DFT results

Crystal & Space group & Theory & Result & experimental value \\
\hline
SrEu2Zn & Cmcm & r2SCAN+rVV10 & shear elastic modulus 10 GPa; Young modulus 26 GPa & - \\
Mo6GaGe & Pm-3 & r2SCAN & shear elastic modulus 129 GPa; Young modulus 331 GPa & - \\
magnesium hydride & Pbca & r2SCAN+rVV10 & shear elastic modulus 39 GPa; Young modulus 96 GPa & - \\
TiRuGe & Ima2 & r2SCAN & shear elastic modulus 93 GPa & - \\
SrBi2Te4 & Pnma & r2SCAN & shear elastic modulus 14 GPa; Young modulus 37 GPa & - \\
TmNi3Ga2 & P6/mmm & r2SCAN & shear elastic modulus 71 GPa; Young modulus 182 GPa & - \\
KZnSb & P63/mmc & r2SCAN+rVV10 & shear elastic modulus 22 GPa; Young modulus 54 GPa & - \\
Zr8C4N3 & C2/m & r2SCAN & shear elastic modulus 154 GPa; Young modulus 374 GPa & - \\
Mg3Rh4Sn & Im-3m & r2SCAN & shear elastic modulus 82 GPa; Young modulus 208 GPa & - \\
orthorhombic MgSiN2 & Pna21 & r2SCAN & shear elastic modulus 114 GPa; Young modulus 284 GPa & shear modulus = 113 GPa (powder), Young's modulus = 281 GPa (ceramic) \\
AgGe3S8F48 & C2/m & r2SCAN+rVV10 & shear elastic modulus 6 GPa; Young modulus 16 GPa & - \\
CaTa3S6 & P63/mcm & r2SCAN & shear elastic modulus 47 GPa; Young modulus 115 GPa & - \\
Sc3AsS & Pnma & r2SCAN & shear elastic modulus 64 GPa; Young modulus 158 GPa & - \\
ilmenite-type LiTaO3 & R-3 & r2SCAN+U & shear elastic modulus 40 GPa; Young modulus 105 GPa & LiTaO3 (R3c): Young's modulus = 200 GPa (approximate value); LiTaO3 (trigonal, R3c): shear modulus = 92.02 GPa (298 K, Hill average of single-crystal elastic constants) \\
Gd2In3Sn3 & Pmmm & r2SCAN+rVV10 & shear elastic modulus 25 GPa; Young modulus 65 GPa & - \\
Sc2SbI2 & R-3m & r2SCAN+rVV10 & shear elastic modulus 16 GPa; Young modulus 41 GPa & - \\
Ti2Rh3Cu & P-3m1 & r2SCAN & shear elastic modulus 70 GPa; Young modulus 188 GPa & - \\
Ca3SbN & Pm-3m & r2SCAN & shear elastic modulus 54 GPa; Young modulus 126 GPa & - \\
Mg2Rh3Sb & P-3m1 & r2SCAN & shear elastic modulus 75 GPa; Young modulus 194 GPa & - \\
TaMn2B4 & Immm & r2SCAN & shear elastic modulus 217 GPa; Young modulus 511 GPa & - \\
PrPdAu & C2/m & r2SCAN & shear elastic modulus 20 GPa; Young modulus 57 GPa & - \\
Ti3Nb2Ge3 & P63/mcm & r2SCAN+rVV10 & shear elastic modulus 68 GPa; Young modulus 178 GPa & - \\
BaZnGeS4 & I222 & r2SCAN & shear elastic modulus 19 GPa; Young modulus 49 GPa & - \\
Y4N2Se2S & C2/m & r2SCAN & shear elastic modulus 43 GPa; Young modulus 110 GPa & - \\